DFT results

Compound, Symmetry, Case, Method, Remark, Result, experimental value
monoclinic TaScO4, "Pc, monoclinic", "Nb_Ta, 1 out of 4", GGA-PBEsol, -, a-axis length 5.008 Å; lattice parameter b 5.073 Å; c-axis lattice parameter 5.144 Å; average distance from the dopant site to its 7 nearest neighbors 2.060 Å; relative change in mean atomic volume -0.015 %, -
Si2SnGe, Pmm2, "neutral Si vacancy (next to 4 Sn), 24-atom cell, from the pure elements", r²SCAN, -, formation energy 1.65 eV, -
hexagonal CoLiO2, "P6_3mc, hexagonal", -, GGA-PBE, -, formation energy per atom -1.50 eV/atom, "CoLiO2 (R-3m): formation enthalpy -679.6 kJ/mol (powder, 300 K)"
rhombohedral ordered Mg0.5Hg0.5Se, "R3m, rhombohedral", "(11-20)-oriented surface, 4.3 Å thick layer", HSE06@PBE, -, computed minimum vertical band gap 2.788 eV, -
hexagonal Ge2Bi2Te5, P-3m1, "neutral Ge interstitial, 36-atom cell", LAK, "doubtful: the moment doesn't fit the electron count, so bands are partly filled on this k-mesh", M_tot per cell 0.666 μB; maximum spin magnetic moment on a single atom 0.060 μB, -
rocksalt HfC, "Fm-3m, cubic", -, WC, -, DOS near EF (about ±0.2 eV) 0.144 states/eV per atom, -
tetragonal FeNaAs, "P4/nmm, tetragonal", "Va_Na^{0}, cell size N_atoms = 24", LAK, -, DOS near EF (about ±0.4 eV) 0.537 states/eV per atom; spin polarization near the Fermi level -22.74 %; maximum spin magnetic moment on a single atom 2.970 μB, -
rhombohedral Bi2Pt2ScLu, "R3m, rhombohedral", -, GGA-PBE, without LO-TO splitting, top zone-centre optical mode 207 cm⁻¹, -
δ′-NbN, P63/mmc, -, GGA-PBEsol, doubtful: it includes the strain energy of another functional's geometry, formation energy per atom -1.36 eV/atom, NbN (phase not stated): formation enthalpy -56.2 kcal/mol (298 K)
orthorhombic Zn2CdPdSc2, "Amm2, orthorhombic", -, GGA-PBEsol, "doubtful: the average over energy may be far from the value at the Fermi level itself, and can even change the other way", DOS near EF (about ±0.4 eV) 0.807 states/eV per atom, -
trigonal YLaO3, "P3m1, trigonal", "(11-20)-oriented surface, 7.6 Å thick layer", DFT-LDA, -, surface formation energy 1.36 J/m², -
InGa2Al2Sb5, Cm, "neutral In-on-Al antisite (site 1 of 2), 30-atom cell", r²SCAN, -, computed largest energy gap near the Fermi level 0.247 eV; computed occupied-unoccupied gap 0.247 eV, -